compound	symmetry	system	lab value	theory	volume [Å³/atom]
PbZn2SnSe4	No. 47	-	-	r2SCAN	24
MnIr3Al2	No. 164	at 5 GPa	-	PET-OMat-S (machine-learned potential)	14
LuInCl6	No. 15	-	-	MACE-MPA-0+D3(BJ) (machine-learned potential)	28
Cs2KYBr6	No. 123	P4/mmm order with 33% unlike pairs	-	SevenNet-0+D3(BJ) (machine-learned potential)	40
C34H28N4	C2/m	at 1.5 GPa	C34H28N4 (C2/m) at ambient pressure: volume = 10.25 Å³/atom (296 K, diffraction)	r2SCAN+D3(BJ)-ATM	9
Lu3TlC	Pm-3m	-	-	SCAN	21
HfNiCuAl	P-3m1	-	-	HSE06	15
In3Ga4SbAs6	Cm	-2% biaxial strain in the (001) plane	-	r2SCAN	25
InGa3Al2N6	R3	-3% biaxial strain in the (11-20) plane	-	PET-OMat-S (machine-learned potential)	11
orthorhombic perovskite NdGaO3	-	+1% biaxial strain in the (001) plane	unstrained NdGaO3 (Pnma): volume = 11.44 Å³/atom (diffraction)	MACE-MPA-0 (machine-learned potential)	12
MgNiO2	No. 123	-	-	MACE-MPA-0 (machine-learned potential)	10
Fe2CoGe	F-43m	-	-	MACE-MPA-0 (machine-learned potential)	12
PdCoNi4	No. 47	-	-	MACE-MPA-0 (machine-learned potential)	12
W3Pt	No. 223	+1% biaxial strain in the (001) plane	-	EAM (force field)	17
Pt5AlGe	No. 123	-	-	r2SCAN-L	16
MnS	No. 136	at 7.5 GPa	MnS (F-43m) at ambient pressure: volume = 21.95 Å³/atom (diffraction)	PBEsol	17
LuZrN2	No. 123	-	-	rMS-RPBEl	13
ordered Li2Si0.5Ge0.5S3	No. 8	+1.5% biaxial strain in the (001) plane	-	PBEsol	20
LaRu2Ge	No. 63	-	-	r2SCAN	20
Cd4TaNbO9	No. 158	-	-	PET-OMat-S (machine-learned potential)	14
SiHBr3	No. 173	-	-	MACE-MPA-0+D3(BJ) (machine-learned potential)	30
Ta3Pt3Cu4	No. 156	-	-	r2SCAN	15
Ni9AlSn2	No. 139	I4/mmm order with 56% unlike pairs	-	PBEsol	12
HfTiCoIn	No. 99	-2% uniaxial strain along [110]	-	SevenNet-l3i5 (machine-learned potential)	18